Computed values

* alpha-NiS in P6_3/mmc, share: 5: HSE06 with 5% exact exchange energy gap Eg from HSE06 with a mixing parameter of 5% 0.05 eV; vs measured: band gap = 0.15 eV (hexagonal NiAs-type, low-temperature phase, single crystal, optical reflectivity)